Calculated properties

PdPtS2 in Pmm2, orthorhombic, antimony-on-platinum substitution (Sb_Pt) (site 2 of 2), site fraction 1/8 by GGA-PBE (remark: doubtful: it includes the strain energy of another functional's geometry) -> energy of substitution 0.52 eV
In3As2Sb in P1, triclinic by GGA-PBE -> calculated E_LUMO − E_HOMO 0.018 eV
PdPtBr4, nanosheet by GGA-PBEsol -> mean nearest-neighbour (NN) spacing 2.424 angstrom, thickness d from the bottommost to the topmost atom 5.399 angstrom, a-axis lattice constant 6.533 angstrom, unit cell dimension b 8.440 angstrom, average distance from Br to its 2 nearest neighbors 2.429 angstrom
Zr3CN in R32, neutral C vacancy, 30-atom cell by GGA-PBE -> DOS within ~0.4 eV of EF 0.613 states/eV per atom
rutile GeO2 in P42/mnm, Bi substituting for Ge, 1 in 8 by LDA (remark: doubtful: it includes the strain energy of another functional's geometry) -> energy of substitution 4.37 eV
PbCdTe2 in R-3m, neutral Cd vacancy, 28-atom cell, from the pure elements by MACE-MPA-0 (machine-learned potential) -> ΔEf 1.30 eV
Sn2SO3 in R-3m by MACE-MPA-0 (machine-learned potential) -> mean atomic volume 17.1 Å³/atom
MgPb (001) surface in C2/m, monoclinic, 5.4-Å-thick slab by r2SCAN+rVV10 -> work function φ 4.05 eV
Sr2ZrTiO6 (100) surface in I4/m, tetragonal, 5.7-Å-thick slab by GGA-PBE -> mean nearest-neighbour (NN) spacing 2.027 angstrom, film thickness t from the outermost nuclear positions 4.833 angstrom, shortest nearest-neighbor distance 1.779 angstrom
KLaHf2O6 in Fm-3m, cubic by SevenNet-l3i5 (machine-learned potential) -> mean atomic volume 14.1 Å³/atom
HfSn3S8 in P-3m1, sheet, 2 layers by r2SCAN+D3(BJ) -> energy of cleavage 0.31 J m⁻²
W2Se3S in Cm, monoclinic, nanosheet, 1 monolayer by LDA (remark: doubtful) -> E_vac − E_CBM 3.99 eV
cubic SrF2, neutral fluorine self-interstitial (F_i), 24-site supercell by r2SCAN+D3(BJ) -> net magnetic moment of the simulation cell (spin only) 1 Bohr magnetons, maximum local spin moment 0.351 Bohr magnetons
Sc3Al2N5 in C2/m, monoclinic, neutral nitrogen vacancy defect (Vac_N) (next to 3 Al and 3 Sc), 30 atoms per supercell, pure elements as reference by GGA-PBE (remark: doubtful: it includes the strain energy of another functional's geometry) -> ΔEf 3.33 eV
Ru2Pt in R32, rhombohedral, nickel-on-platinum substitution (Ni_Pt), Ni doping level: 25% by GGA-PBEsol -> DOS within ~0.4 eV of EF 1.103 states/eV per atom
Zn4S3Te in P3m1, (11-20) surface, 5.9 Å film by r²SCAN -> ionization potential 5.90 eV
SnSiO4 (100) surface in I-4, tetragonal, 8.0-Å-thick slab by GGA-PBE -> E_vac − E_CBM 5.36 eV
orthorhombic PtSi by PET-OMat-S (machine-learned potential) -> mean atomic volume 15.3 Å³/atom [experiment: volume 14.79 Å³/atom (diffraction)]
ScSbSeTe2 in R3m, rhombohedral by LDA (remark: doubtful: it includes the strain energy of another functional's geometry) -> enthalpy of formation -0.77 eV/atom
GeSb2Te4 (10-11) surface in R-3m, rhombohedral, 7.3-Å-thick slab by PET-OMAD-S (machine-learned potential) -> γ_surf 0.28 J m⁻²
CoCu in P-6m2, (11-20) surface, 4.9 Å film by GGA-PBEsol (remark: doubtful) -> spin polarisation of the electronic states near the Fermi level -63.03 %
GaAl2P3 in Cc, (010) surface, 17.5 Å film by GGA-PBE -> E_vac − E_CBM 4.43 eV
HfSSe, iodine-on-sulfur substitution (I_S) in a sheet, I doping level: 14.3% by GGA-PBE (remark: doubtful) -> work function φ 4.72 eV
Bi2Te2Se in R-3m, sheet, 3 layers by PBE+D4 -> E_vac − E_CBM 4.63 eV